Simulation summary

Q: What does r2SCAN meta-GGA give for Cs2HgF4 in I4/mmm?
A: The volume is 22 Å³ per atom.

Q: What does r2SCAN+D4 give for monoclinic gallium(III) sulfide?
A: The volume is 21 Å³ per atom.
As measured, it has a volume of 21.34 Å³/atom (294 K, diffraction).